DFT results

Ti2CrCoPt2Al2 in Pmmm, orthorhombic, +1.5% axial strain along [100] at fixed cross-section by DFT-PBEsol => near-Fermi-level density of states (DOS, window half-width ≈ 0.2 eV) 0.469 states/eV per atom, spin polarisation near the Fermi level 11.19 %, maximum local spin moment 0.714 Bohr magnetons, E_strained − E_unstrained 2.650 meV atom⁻¹, axial stress under uniaxial loading (tensile positive) 4.587 GPa
LuAu2 in P6/mmm, +1.2% uniaxial strain along [0001] by OFR2 => near-Fermi-level density of states (DOS, window half-width ≈ 0.2 eV) 0.594 states/eV per atom, avg. Fermi velocity vF 5.971 10⁵ m/s, E_strained − E_unstrained 0.532 meV atom⁻¹, axial stress under uniaxial loading (tensile positive) 1.294 GPa
vacancy-ordered double perovskite Rb2SeBr6, [111] axis strained uniaxially by -1.2% by DD-r²SCANH => calculated band-gap energy 3.35 eV
Na2MnF6 in P-31m, trigonal by DFT (r2SCAN) => maximum local spin moment 2.512 Bohr magnetons
NiCo4Ge2 in R-3m, +0.75% biaxial strain in the (0001) plane by DFT-PBEsol => near-Fermi-level density of states (DOS, window half-width ≈ 0.2 eV) 1.048 states/eV per atom, spin polarisation near the Fermi level -31.71 %, maximum local spin moment 0.596 Bohr magnetons, E_strained − E_unstrained 1.769 meV atom⁻¹, average in-plane stress (tensile positive) 3.159 GPa
C14H8O2 in P21/c, monoclinic by HSE06+D3(BJ) => atomic volume 10.0 Å3/atom; vs expt.: volume 9.81 Å³/atom (197 K, diffraction)
VAu3 in Pm-3m, cubic, using the VRh3 cell parameters by TPSS => calculated band-gap energy 0.00 eV
ramsdellite-type titanium dioxide, (100) in-plane biaxial strain of +1% by SevenNet-0 (machine-learned potential) => atomic volume 11.9 Å3/atom; vs expt.: unstrained TiO2 (Pnma): volume 11.43 Å³/atom (diffraction)
Ba2SrZr2PbO9 in P-3m1, trigonal by DFT-PBEsol => enthalpy of formation -2.87 eV atom⁻¹
Ta2PtNiCu2Al2 in P-4m2, tetragonal by DFT (r2SCAN) => near-Fermi-level density of states (DOS, window half-width ≈ 0.2 eV) 0.393 states/eV per atom, arithmetic mean of the Voigt and Reuss shear moduli 49.22 GPa, Young's modulus (Voigt–Reuss–Hill average) 136.4 GPa, c11 282.4 GPa, c12 125.2 GPa, c13 184.0 GPa
Mg3Y4Sn in R-3m, rhombohedral, [11-20] axis strained uniaxially by -2.4% by DFT-PBEsol => atomic volume 25.7 Å3/atom
C16H4Cl4N4 in P-1, triclinic by PBEsol0 => calculated band-gap energy 2.94 eV
C4H5BrN2O in P-1, triclinic, pressure: 1 GPa by r²SCAN+rVV10 => atomic volume 10.0 Å3/atom; vs expt.: C4H5BrN2O (P-1) at ambient pressure: volume 11.53 Å³/atom (293 K, diffraction)
Mn23C6 in Fm-3m, cubic, pressure: 1.5 GPa by DFT (r2SCAN) (remark: doubtful) => atomic volume 9.9 Å3/atom; vs expt.: Mn23C6 (Fm-3m) at ambient pressure: volume 10.25 Å³/atom (298 K, diffraction)
Sr3Sc2ZrO9 in P-3m1, trigonal by SevenNet-0 (machine-learned potential) => enthalpy of formation -2.95 eV atom⁻¹
Co3Pd5 in P4/mmm, +3% biaxial strain in the (001) plane, other dimensions held by DFT-PBEsol => mean nearest-neighbor separation 2.616 Å, shortest bond length from Pd to its first coordination sphere 2.603 Å, distance from palladium to the furthest atom in its first coordination sphere 2.852 Å
vanadium digermanide in P6222, hexagonal, (0001) in-plane biaxial strain of +1% by DFT (r2SCAN) (remark: doubtful: the average over energy may be far from the value at the Fermi level itself, and can even change the other way) => near-Fermi-level density of states (DOS, window half-width ≈ 0.2 eV) 0.569 states/eV per atom
SnPbSeTe in P4/nmm, tetragonal by TASK => calculated band-gap energy 0.43 eV
Cs2SiH6 in Fm-3m, cubic by GAM => hole eff. mass (directional harmonic avg.) 1.978 m_e, arithmetic mean of the Voigt and Reuss shear moduli 7.97 GPa, Young's modulus (Voigt–Reuss–Hill average) 20.53 GPa, c11 27.03 GPa, c12 10.57 GPa
C6H11I3N2O in P21/c, at 2 GPa by DFT (r2SCAN) => lowest optical-branch frequency at the BZ center (negative for an imaginary mode) 15.09 cm-1
ordered In0.625Ga0.375As in Pmm2, orthorhombic, ordered Pmm2 structure with 38% unlike-atom pairs by hybrid DFT (HSE06) => calculated smallest direct gap 0.564 eV
chalcopyrite silver gallium selenide in I-42d, tetragonal, shear strain of +2.25% between the [110] and [001] directions by DFT (r2SCAN) => calculated smallest direct gap 0.805 eV; vs expt.: unstrained AgGaSe2 (chalcopyrite, I-42d): band gap 1.8 eV (298 K, direct)
yttrium sesquicarbide in I-43d, cubic, pressure: 4 GPa by revTPSS => near-Fermi-level density of states (DOS, window half-width ≈ 0.4 eV) 0.339 states/eV per atom
WMn2GaB4 in Pmmm, orthorhombic by DFT-PBEsol => bulk modulus K 247 GPa
Y2NP in P4/nmm, at 2 GPa by vdW-DF => near-Fermi-level density of states (DOS, window half-width ≈ 0.2 eV) 0.072 states/eV per atom
Pd8Ni3Pt in P1, triclinic by DFT (r2SCAN) => calculated band-gap energy 0.00 eV
Rb3TeO3F3 in R3 by SevenNet-l3i5 (machine-learned potential) => c44 15.77 GPa, νH 0.328, isotropic aggregate VP 3.348 km/s, transverse wave speed cT in a polycrystalline solid 1.696 km/s, elastic Debye temperature θD 208.4 K
ZnHg3STe3 in R3m, rhombohedral by MVS => calculated smallest direct gap 0.521 eV
CAl4Br6O in R3m, rhombohedral, using the CAl4Cl6O cell parameters by mBEEF (remark: doubtful) => electron effective mass m* 1.22 m_e
Zn3ScInSe6 in R3, rhombohedral by DFT-PBEsol => calculated band-gap energy 1.43 eV
Y2Pt2In in P4/mbm, tetragonal by PBEsol+D3(BJ)+SOC (remark: doubtful) => near-Fermi-level density of states (DOS, window half-width ≈ 0.2 eV) 0.557 states/eV per atom
niobium pentoxide in Pmma, orthorhombic, (001) in-plane biaxial strain of +2% by vdW-DF-C09 => calculated band-gap energy 1.11 eV; vs expt.: unstrained Nb2O5 (phase not stated): band gap 3.4 eV (approximate)